Calculated properties

- orthorhombic InGaAl3Sb5 (space group Imm2): DFT (PBEsol) (remark: doubtful) ε_∞ (isotropic average) 14.18, orientationally averaged refractive index in the long-wavelength limit 3.766
- monoclinic MgCu2SnSeTe3 (space group Cm): DFT (r2SCAN) crystallographic density D_x 5.348 g/cc, mean NN distance 2.535 angstrom, unit cell dimension a 8.658 angstrom, unit-cell parameter b 8.665 angstrom, c-axis lattice parameter 7.427 angstrom, angle between the a and c axes of the conventional cell 125.3 °
- rhombohedral NaZnSeH (space group R-3m): rev-vdW-DF2 volume 18.5 Å3/atom
- monoclinic K2MgGeSe2S2 (space group C2): PET-MAD-S 1.6 (machine-learned potential) aggregate shear-wave velocity V_S 2.184 km/s, Debye temperature from elastic constants 245.0 K
- tetragonal ReAlSn (space group I4mm): SOGGA bulk modulus B 185 GPa
- hexagonal CsNaS (space group P-6m2): vdW-DF3-opt1 volume 31.1 Å3/atom; vs experiment: CsNaS (P4/nmm): volume = 30.43 Å³/atom (diffraction)
- trigonal Mg3Mn2HgS6 (space group P3m1): PET-OMat-S (machine-learned potential) (remark: not the ground state) volume 23.4 Å3/atom
- Ta4V2C3 (space group P3m1), on the lattice of Ta4Nb2C3: HSE12s+SOC density of states within about 0.2 eV of the Fermi energy 0.082 states/eV per atom
- monoclinic Mg5CdTe6 (space group Pm): DFT (r2SCAN) maximum zone-centre vibrational frequency of the computational cell 275.6 cm⁻¹, mixing enthalpy with respect to R3m MgTe and R3m CdTe 0.653 meV/atom
- rhombohedral In3B2NP4 (space group R3m): vdW-DF3-opt1 density of states within about 0.2 eV of the Fermi energy 0.091 states/eV per atom
- tetragonal BaAuZnGe2 (space group I4mm): hybrid DFT (HSE06) min. optical phonon freq. at Γ (imag. as negative) 46.39 cm⁻¹
- monoclinic In3GaSe3S (space group Cm), +1.5% uniaxial strain along [001]: SevenNet-0+D3(BJ) (machine-learned potential) volume 27.6 Å3/atom
- Li2TiCl6 (space group R-3): HSE06+D3 calculated E_g (direct) 3.623 eV
- monoclinic In2AlGaN3As (space group Cm): DFT-LDA density of states within about 0.2 eV of the Fermi energy 0.123 states/eV per atom
- hexagonal FrLuTe2 (space group P6_3/mmc): rVV10 E_form -1.27 eV per atom
- BaCoSO (space group P21/m): vdW-DF-C09 net magnetic moment μ 0.00 Bohr magnetons per atom
- Cs2KRbAu4Se4 (space group Imm2), +1% uniaxial strain along [100]: HISS calculated E_g (direct) 3.166 eV
- CoPt2Ni (space group P4/mmm): DFT (r2SCAN) (remark: without LO-TO splitting) highest optical phonon frequency at Γ 238 cm⁻¹
- Ba2MgInZn2Ga4 (space group C222): MACE-MPA-0 (machine-learned potential) bulk modulus B 40 GPa
- tetragonal CoMn3Ni4 (space group P4/mmm), +1.6% uniaxial strain along [110]: PBEsol+DMFT (remark: not the ground state) largest lasting magnetic moment of any d shell in the paramagnetic regime 2.384 μ_B, max. d-shell μ_inst 2.915 μ_B
- trigonal ZnGa2GeO6 (space group P-3m1): r²SCAN+D3(BJ) E_form -1.78 eV per atom
- trigonal PbCdSnSe3 (space group P3m1): PET-OMAD-S (machine-learned potential) stiffness matrix element C44 30.31 GPa, polycrystalline Poisson's ratio ν (Hill average) 0.317, longitudinal sound velocity v_l (polycrystalline) 3.426 km/s, aggregate shear-wave velocity V_S 1.774 km/s, Debye temperature from elastic constants 200.6 K
- tetragonal Mg2SiGeAs4 (space group I-4): AM05 conduction-band effective mass 0.09 m₀
- monoclinic CaAlSiO4F (space group C2/c): hybrid DFT (HSE06) calculated energy gap 7.28 eV
- Ti3SiC (space group Pm-3m): hybrid DFT (HSE06) bulk modulus B 182 GPa
- orthorhombic LiCd2InSe2S2 (space group Fmm2): DFT (r2SCAN) directionally averaged hole effective mass (harmonic mean) 0.452 m₀
- NiN (space group F-43m): DFT (PBEsol) density of states within about 0.2 eV of the Fermi energy 0.883 states/eV per atom, mean carrier speed at the Fermi energy 4.940 10⁵ m/s, Voigt–Reuss–Hill shear modulus 30.43 GPa, VRH-averaged elastic modulus E 87.57 GPa, stiffness matrix element C11 257.6 GPa, stiffness matrix element C12 228.6 GPa
- 2H-NbS2 (space group P63/mmc), +2.4% biaxial strain in the (0001) plane: GFN1-xTB (tight binding) (remark: doubtful: it relaxed to a cell whose proportions differ from the given one's by over 8%) min. optical phonon freq. at Γ (imag. as negative) -39.88 cm⁻¹
- trigonal PbRuTeO6 (space group P312), +2% biaxial strain in the (0001) plane: DFT (r2SCAN) min. optical phonon freq. at Γ (imag. as negative) 69.28 cm⁻¹
- Rh3Cu6In2Sn (space group C2/m): optPBE-vdW calculated energy gap 0.00 eV
- tetragonal Cs2YbCl4 (space group I4/mmm), +1.5% biaxial strain in the (001) plane: DFT-LDA volume 32.9 Å3/atom
- orthorhombic ordered CGe0.5Si3.5 (space group Imm2): PET-OMat-S (machine-learned potential) (remark: without LO-TO splitting) highest optical phonon frequency at Γ 618 cm⁻¹